When Mo3RuIrPt in Amm2 is calculated with PET-OMat-S (machine-learned potential), the bulk modulus is 258 GPa.
We ran AM05 on Pt5Au in P4/mmm and found that its density of states within about 0.2 eV of the Fermi level is 1.484 states/eV per atom.
We ran r2SCAN meta-GGA on CaSc2HfO6 in P-6m2 and found that its volume is 13.3 Å³ per atom.
We ran DFT (PBEsol) on CaAl2Te4 in I422 (+3% biaxial strain in (110), no Poisson relaxation) and found that its mean electron effective mass is 0.29 electron masses.
When CdGa4O7 in C2/c is calculated with r2SCAN meta-GGA, the theoretical smallest direct gap is 2.565 eV.
We ran DFT (PBEsol) on CuCrS2 (copper chromium disulfide) in P63/mmc and found that its density is 4.227 g/cm³, its mean distance to the nearest neighbour is 2.183 Å, its lattice constant a is 3.472 Å, its lattice constant c is 13.52 Å and its mean distance from the Cr site to its 6 nearest neighbours is 2.366 Å.
When BaCu2Al in R-3m is calculated with r2SCAN meta-GGA, the formation energy is -0.23 eV per atom.
We ran r2SCAN meta-GGA on Sr2Pd4As3 in I-4m2 (at 2 GPa) and found that its theoretical band gap is 0.00 eV.
We ran PBEsol+DMFT on Zr2Fe2RhPdAl2 in P-4m2 (on the lattice of Ti2Fe2RhPdAl2) and found that its largest lasting moment of a d shell in the paramagnet is 0.298 μB, its largest instantaneous moment of a d shell is 1.656 μB and its mass enhancement of the quasiparticles is 1.367.
We ran DFT (PBEsol) on CuFeSb in P4/nmm and found that its elastic constant C13 is 75.05 GPa, its elastic constant C33 is 205.4 GPa, its elastic constant C44 is 46.85 GPa, its largest spin moment on one atom is 2.256 μB, its orbital moment of the most magnetic element is 0.080 μB and its Poisson's ratio (Hill average) is 0.313. In the lab, it shows an ordered moment of 1.5 μB (for Fe, neutron powder diffraction).
When K2SrTa2O7 in I4/mmm (-1% uniaxial strain along [110]) is calculated with r2SCAN meta-GGA, the volume is 14.3 Å³ per atom. When unstrained K2SrTa2O7 (I4/mmm) is measured, the volume is 14.42 Å³/atom (diffraction).
We ran HSE06 hybrid DFT on WRuCoSi3 in Pmm2 and found that its theoretical band gap is 0.00 eV.